Calculated properties

At the Boltzmann equation in the hybrid HSE06 level, the calcium zinc oxide CaZn$_7$O$_8$ [P3m1] shows a HSE06 Boltzmann-transport lattice thermal conductivity anisotropy (highest/lowest direction) at 300 K of 1.06, a κ$_L$ along the lowest-κ direction at 300 K (HSE06, BTE) of 15.97 W/m-K, an avg. phonon linewidth/frequency (300 K, BTE, HSE06) of 1.30 % and a Tr(κ$_{ph}$)/3 at 300 K at the HSE06 level of 16.3 W/m-K.
According to Boltzmann equation in the hybrid HSE06, Hg$_4$SeS$_3$ [R3m] (remark: without scattering by electrons; metallic, and in good metals electrons carry most of the heat; the lattice part leaves out scattering by electrons, so may be too high) has a HSE06 Boltzmann-transport lattice thermal conductivity anisotropy (highest/lowest direction) at 300 K of 1.09, a κ$_L$ along the lowest-κ direction at 300 K (HSE06, BTE) of 1.22 W/m-K and an orientationally averaged κ$_{ph}$ at T = 300 K from the BTE with HSE06 force constants of 1.26 W/m-K.
At the Boltzmann equation in the hybrid HSE06 level, nickel orthotellurate (Ni$_3$TeO$_6$) [R3] (remark: without scattering by spins) shows a HSE06 Boltzmann-transport lattice thermal conductivity anisotropy (highest/lowest direction) at 300 K of 1.01, a κ$_L$ along the lowest-κ direction at 300 K (HSE06, BTE) of 11.82 W/m-K and a Tr(κ$_{ph}$)/3 at 300 K at the HSE06 level of 11.93 W/m-K.
According to Boltzmann equation in the hybrid HSE06, zinc-blende aluminum arsenide has a HSE06 Boltzmann-transport lattice thermal conductivity anisotropy (highest/lowest direction) at 300 K of 1.00, a κ$_L$ along the lowest-κ direction at 300 K (HSE06, BTE) of 98.08 W/m-K, a mean relative phonon linewidth at 300 K (HSE06) of 0.2 % and an orientationally averaged κ$_{ph}$ at T = 300 K from the BTE with HSE06 force constants of 98.08 W/m-K. As measured, it has a thermal conductivity of 84 W/(m K) (sphalerite, 300 K).
At the Boltzmann equation in the hybrid HSE06 level, the strontium copper fluoride SrCuF$_4$ [I4/mcm] (remark: without scattering by spins) shows a HSE06 Boltzmann-transport lattice thermal conductivity anisotropy (highest/lowest direction) at 300 K of 1.04, a κ$_L$ along the lowest-κ direction at 300 K (HSE06, BTE) of 3.49 W/m-K and a Tr(κ$_{ph}$)/3 at 300 K at the HSE06 level of 3.54 W/m-K.
At the Boltzmann equation in the hybrid HSE06+D3 level, ZrOTe [P4/nmm] (remark: relaxed again to a c axis 8% shorter than its try's) shows a HSE06 Boltzmann-transport lattice thermal conductivity anisotropy (highest/lowest direction) at 300 K of 5.55, a HSE06 BTE fraction of phonon thermal conductivity arising from intermode tunneling at 300 K of 0.93 %, an avg. phonon linewidth/frequency (300 K, BTE, HSE06) of 1.26 %, a smallest eigenvalue of the HSE06 κ$_l$ tensor at 300 K of 2.81 W/m-K and an orientationally averaged κ$_{ph}$ at T = 300 K from the BTE with HSE06 force constants of 11.32 W/m-K.
At the Boltzmann equation in the hybrid HSE06 level, Cu3Mo2O8(OH)2 [P-1] (remark: without scattering by spins) shows a HSE06 Boltzmann-transport lattice thermal conductivity anisotropy (highest/lowest direction) at 300 K of 1.98, a κ$_L$ along the lowest-κ direction at 300 K (HSE06, BTE) of 1.13 W/m-K and an orientationally averaged κ$_{ph}$ at T = 300 K from the BTE with HSE06 force constants of 1.69 W/m-K.
At the Boltzmann equation in the hybrid HSE06 level, NiGeO$_3$ [R-3] (remark: without scattering by spins) shows a HSE06 Boltzmann-transport lattice thermal conductivity anisotropy (highest/lowest direction) at 300 K of 1.13, a κ$_L$ along the lowest-κ direction at 300 K (HSE06, BTE) of 15.58 W/m-K, an orientationally averaged κ$_{ph}$ at T = 300 K from the BTE with HSE06 force constants of 16.98 W/m-K and a κ$_l$,avg (HSE06, T = 300 K, grain size 20 nm) of 5.4 W/m-K.
At the Boltzmann equation in the hybrid HSE06 level, the calcium bismuth manganese oxide Ca$_2$BiMnO$_6$ [Cmc2$_1$] (remark: without scattering by spins) shows a HSE06 Boltzmann-transport lattice thermal conductivity anisotropy (highest/lowest direction) at 300 K of 3.21, a κ$_L$ along the lowest-κ direction at 300 K (HSE06, BTE) of 0.90 W/m-K and a Tr(κ$_{ph}$)/3 at 300 K at the HSE06 level of 1.88 W/m-K.
According to Boltzmann equation in the hybrid HSE06, CdAl4As4Se [R3m] has a HSE06 Boltzmann-transport lattice thermal conductivity anisotropy (highest/lowest direction) at 300 K of 3.64, a κ$_L$ along the lowest-κ direction at 300 K (HSE06, BTE) of 5.89 W/m-K, a mean relative phonon linewidth at 300 K (HSE06) of 0.6 % and an orientationally averaged κ$_{ph}$ at T = 300 K from the BTE with HSE06 force constants of 16.27 W/m-K.
According to Boltzmann equation in the hybrid HSE06, Zr3Ni3Sb4 [I-43d] has a HSE06 Boltzmann-transport lattice thermal conductivity anisotropy (highest/lowest direction) at 300 K of 1.00, a κ$_L$ along the lowest-κ direction at 300 K (HSE06, BTE) of 4.52 W/m-K, a mean relative phonon linewidth at 300 K (HSE06) of 0.6 % and an orientationally averaged κ$_{ph}$ at T = 300 K from the BTE with HSE06 force constants of 4.52 W/m-K. When it is measured, the thermal conductivity is 4.3 W/(m K) (polycrystal, 295 K, measured total thermal conductivity).
According to Boltzmann equation in the hybrid HSE06, the calcium gadolinium telluride CaGd$_2$Te$_4$ [P2/m] (remark: without scattering by spins) has a HSE06 Boltzmann-transport lattice thermal conductivity anisotropy (highest/lowest direction) at 300 K of 2.19, a smallest eigenvalue of the HSE06 κ$_l$ tensor at 300 K of 1.44 W/m-K and an orientationally averaged κ$_{ph}$ at T = 300 K from the BTE with HSE06 force constants of 2.40 W/m-K.
At the Boltzmann equation in the hybrid HSE06 level, the chromium uranium oxide Cr$_2$UO$_6$ [P-31m] (remark: without scattering by spins) shows a HSE06 Boltzmann-transport lattice thermal conductivity anisotropy (highest/lowest direction) at 300 K of 1.09, a κ$_L$ along the lowest-κ direction at 300 K (HSE06, BTE) of 23.81 W/m-K and a Tr(κ$_{ph}$)/3 at 300 K at the HSE06 level of 24.49 W/m-K.
According to Boltzmann equation in the hybrid HSE06, CuGa$_2$AsSe$_2$ [I-4m2] has a HSE06 Boltzmann-transport lattice thermal conductivity anisotropy (highest/lowest direction) at 300 K of 1.56, a κ$_L$ along the lowest-κ direction at 300 K (HSE06, BTE) of 6.28 W/m-K, a mean relative phonon linewidth at 300 K (HSE06) of 1.5 % and an orientationally averaged κ$_{ph}$ at T = 300 K from the BTE with HSE06 force constants of 8.61 W/m-K.
According to Boltzmann equation in the hybrid HSE06, the zirconium palladium carbide Zr$_3$PdC [Cmcm] (remark: without scattering by electrons; metallic, and in good metals electrons carry most of the heat; the lattice part leaves out scattering by electrons, so may be too high) has a HSE06 Boltzmann-transport lattice thermal conductivity anisotropy (highest/lowest direction) at 300 K of 2.35, a κ$_L$ along the lowest-κ direction at 300 K (HSE06, BTE) of 4.36 W/m-K and a Tr(κ$_{ph}$)/3 at 300 K at the HSE06 level of 7.5 W/m-K.
At the Boltzmann equation in the hybrid HSE06 level, CuAu-I GaAlAs$_2$ shows a HSE06 Boltzmann-transport lattice thermal conductivity anisotropy (highest/lowest direction) at 300 K of 1.14, a κ$_L$ along the lowest-κ direction at 300 K (HSE06, BTE) of 39.33 W/m-K, a mean relative phonon linewidth at 300 K (HSE06) of 0.3 % and an orientationally averaged κ$_{ph}$ at T = 300 K from the BTE with HSE06 force constants of 43.08 W/m-K. Experimentally, Al0.5Ga0.5As (alloy, F-43m) has a thermal conductivity of 11 W/(m K) (alloy).
At the Boltzmann equation in the hybrid HSE06 level, InGeO$_3$ [P-31m] shows a HSE06 Boltzmann-transport lattice thermal conductivity anisotropy (highest/lowest direction) at 300 K of 1.86, a κ$_L$ along the lowest-κ direction at 300 K (HSE06, BTE) of 13.54 W/m-K, a mean relative phonon linewidth at 300 K (HSE06) of 1.1 % and an orientationally averaged κ$_{ph}$ at T = 300 K from the BTE with HSE06 force constants of 21.30 W/m-K.
According to Boltzmann equation in the hybrid HSE06, Fe2GeO4 [Fd-3m] (remark: without scattering by spins, k-mesh untested) has a HSE06 Boltzmann-transport lattice thermal conductivity anisotropy (highest/lowest direction) at 300 K of 1.10, a κ$_L$ along the lowest-κ direction at 300 K (HSE06, BTE) of 10.77 W/m-K and a Tr(κ$_{ph}$)/3 at 300 K at the HSE06 level of 11.5 W/m-K.
According to Boltzmann equation in the hybrid HSE06, MgNiGe$_2$O$_6$ [C2/c] (remark: without scattering by spins) has a HSE06 Boltzmann-transport lattice thermal conductivity anisotropy (highest/lowest direction) at 300 K of 1.91, a κ$_L$ along the lowest-κ direction at 300 K (HSE06, BTE) of 8.94 W/m-K and a Tr(κ$_{ph}$)/3 at 300 K at the HSE06 level of 11.72 W/m-K.
At the Boltzmann equation in the hybrid HSE06 level, the indium vanadium oxide In$_2$VO$_5$ [Pna2$_1$] (remark: without scattering by spins, k-mesh untested) shows a HSE06 Boltzmann-transport lattice thermal conductivity anisotropy (highest/lowest direction) at 300 K of 1.35, a κ$_L$ along the lowest-κ direction at 300 K (HSE06, BTE) of 3.96 W/m-K, an orientationally averaged κ$_{ph}$ at T = 300 K from the BTE with HSE06 force constants of 4.78 W/m-K and a κ$_l$,avg (HSE06, T = 300 K, grain size 50 nm) of 2.8 W/m-K.
According to Boltzmann equation in the hybrid HSE06, orthorhombic perovskite calcium manganite (remark: without scattering by spins) has a HSE06 Boltzmann-transport lattice thermal conductivity anisotropy (highest/lowest direction) at 300 K of 1.07, a κ$_L$ along the lowest-κ direction at 300 K (HSE06, BTE) of 8.32 W/m-K, an orientationally averaged κ$_{ph}$ at T = 300 K from the BTE with HSE06 force constants of 8.58 W/m-K and a κ$_l$,avg (HSE06, T = 300 K, grain size 50 nm) of 5.3 W/m-K. Experimentally, it has a thermal conductivity of 3.5 W/(m K) (polycrystal, 295 K).
At the Boltzmann equation in the hybrid HSE06 level, the scandium molybdenum oxide Sc$_3$MoO$_6$ [R-3] (remark: without scattering by spins) shows a HSE06 Boltzmann-transport lattice thermal conductivity anisotropy (highest/lowest direction) at 300 K of 1.03, a κ$_L$ along the lowest-κ direction at 300 K (HSE06, BTE) of 11.84 W/m-K and a Tr(κ$_{ph}$)/3 at 300 K at the HSE06 level of 12.0 W/m-K.
At the Boltzmann equation in the hybrid HSE06 level, MnAs$_2$O$_6$ [P-31m] (remark: without scattering by spins) shows a HSE06 Boltzmann-transport lattice thermal conductivity anisotropy (highest/lowest direction) at 300 K of 2.92, a κ$_L$ along the lowest-κ direction at 300 K (HSE06, BTE) of 6.13 W/m-K and a Tr(κ$_{ph}$)/3 at 300 K at the HSE06 level of 13.99 W/m-K.
At the Boltzmann equation in the hybrid HSE06 level, CrGeSbO$_6$ [P4$_2$nm] (remark: without scattering by spins) shows a HSE06 Boltzmann-transport lattice thermal conductivity anisotropy (highest/lowest direction) at 300 K of 1.26, a κ$_L$ along the lowest-κ direction at 300 K (HSE06, BTE) of 32.06 W/m-K and a Tr(κ$_{ph}$)/3 at 300 K at the HSE06 level of 34.83 W/m-K.
According to Boltzmann equation in the hybrid HSE06, Sr2CuO3 [Immm] (remark: without scattering by spins) has a HSE06 Boltzmann-transport lattice thermal conductivity anisotropy (highest/lowest direction) at 300 K of 1.38, a κ$_L$ along the lowest-κ direction at 300 K (HSE06, BTE) of 6.93 W/m-K, an orientationally averaged κ$_{ph}$ at T = 300 K from the BTE with HSE06 force constants of 8.25 W/m-K and a κ$_l$,avg (HSE06, T = 300 K, grain size 20 nm) of 3.85 W/m-K.
At the Boltzmann equation in the hybrid HSE06 level, Gd2WO6 [P212121] (remark: without scattering by spins) shows a HSE06 Boltzmann-transport lattice thermal conductivity anisotropy (highest/lowest direction) at 300 K of 1.02, a smallest eigenvalue of the HSE06 κ$_l$ tensor at 300 K of 2.95 W/m-K and an orientationally averaged κ$_{ph}$ at T = 300 K from the BTE with HSE06 force constants of 2.99 W/m-K.
According to Boltzmann equation in the hybrid HSE06, Ba2NiWO6 [Fm-3m] (remark: without scattering by spins) has a HSE06 Boltzmann-transport lattice thermal conductivity anisotropy (highest/lowest direction) at 300 K of 1.00, a κ$_L$ along the lowest-κ direction at 300 K (HSE06, BTE) of 5.62 W/m-K and a Tr(κ$_{ph}$)/3 at 300 K at the HSE06 level of 5.62 W/m-K.
At the Boltzmann equation in the hybrid HSE06 level, vanadium monoxide (VO) [Pmmn] (remark: without scattering by spins) shows a HSE06 Boltzmann-transport lattice thermal conductivity anisotropy (highest/lowest direction) at 300 K of 1.37, a κ$_L$ along the lowest-κ direction at 300 K (HSE06, BTE) of 49.38 W/m-K and an orientationally averaged κ$_{ph}$ at T = 300 K from the BTE with HSE06 force constants of 58.33 W/m-K.
At the Boltzmann equation in the hybrid HSE06 level, the yttrium scandium gallium oxide Y$_2$Sc$_2$Ga$_2$O [I4/mmm] (remark: without scattering by electrons; metallic, and in good metals electrons carry most of the heat; the lattice part leaves out scattering by electrons, so may be too high) shows a HSE06 Boltzmann-transport lattice thermal conductivity anisotropy (highest/lowest direction) at 300 K of 2.94, a κ$_L$ along the lowest-κ direction at 300 K (HSE06, BTE) of 3.93 W/m-K, an orientationally averaged κ$_{ph}$ at T = 300 K from the BTE with HSE06 force constants of 9.00 W/m-K and a κ$_l$,avg (HSE06, T = 300 K, grain size 20 nm) of 3.35 W/m-K.
At the Boltzmann equation in the hybrid HSE06 level, the barium iron niobium oxide Ba$_3$FeNb$_2$O$_9$ [P-3m1] (remark: without scattering by spins, k-mesh untested) shows a HSE06 Boltzmann-transport lattice thermal conductivity anisotropy (highest/lowest direction) at 300 K of 1.18, a κ$_L$ along the lowest-κ direction at 300 K (HSE06, BTE) of 3.31 W/m-K and a Tr(κ$_{ph}$)/3 at 300 K at the HSE06 level of 3.68 W/m-K.
At the Boltzmann equation in the hybrid HSE06 level, the sodium thallium nickel fluoride NaTlNiF$_6$ [P-31c] (remark: without scattering by spins) shows a HSE06 Boltzmann-transport lattice thermal conductivity anisotropy (highest/lowest direction) at 300 K of 2.27, a κ$_L$ along the lowest-κ direction at 300 K (HSE06, BTE) of 0.81 W/m-K and an orientationally averaged κ$_{ph}$ at T = 300 K from the BTE with HSE06 force constants of 1.51 W/m-K.
At the Boltzmann equation in the hybrid HSE06 level, monoclinic copper(II) fluoride (remark: without scattering by spins) shows a HSE06 Boltzmann-transport lattice thermal conductivity anisotropy (highest/lowest direction) at 300 K of 3.88, a κ$_L$ along the lowest-κ direction at 300 K (HSE06, BTE) of 2.69 W/m-K and an orientationally averaged κ$_{ph}$ at T = 300 K from the BTE with HSE06 force constants of 6.37 W/m-K.